Calculated properties

K₂Pt₃Te₄ in Fmmm by r²SCAN+rVV10 => average volume per atom 29.3 Å³ per atom
La₃InO₆ in Ia3̄ by r²SCAN+rVV10 => average volume per atom 16.9 Å³ per atom
chalcopyrite zinc silicon arsenide by r²SCAN+rVV10 => average volume per atom 21.2 Å³ per atom
YNiIn₂ in Cmcm by DFT (r2SCAN) => average volume per atom 20.6 Å³ per atom [measured: volume = 20.52 Å³/atom (diffraction)]
LiNdS₂ in I4₁/amd by r²SCAN+rVV10 => average volume per atom 22.3 Å³ per atom
Mo₂Ge₂C in P6₃/mmc by DFT (r2SCAN) => average volume per atom 14.7 Å³ per atom
PrFe₂GeC in Cmcm by DFT (r2SCAN) => average volume per atom 15.5 Å³ per atom
GaV₃O₉ in C2/c by r²SCAN+U => average volume per atom 15.0 Å³ per atom